HSE06+D3(BJ) predicts that trigonal Hf₂SnS₂Se₄ (P3m1, #156) has a computed direct band gap of 2.140 eV.
Measurements on unstrained SiO2 (P42/mnm) find an optical gap of 8.75 eV (single crystal, 290 K, optical absorption threshold). r2SCAN+D3(BJ)-ATM predicts that orthorhombic silicon(IV) oxide (C222₁, #20) (+1.2% shear strain between [100] and [010]) has a computed direct band gap of 6.333 eV.
RS-DDH predicts that rhombohedral CdZn₃S₃Se (R3m, #160) has a computed direct band gap of 2.525 eV.
In experiments on BN (hexagonal (h-BN), P63/mmc), the smallest direct gap is 6.45 eV (film, doped, 300 K, photocurrent excitation spectroscopy). DD-RSH-CAM predicts that zincblende boron nitride (+2.4% uniaxial strain along [111]) has a computed direct band gap of 10.96 eV.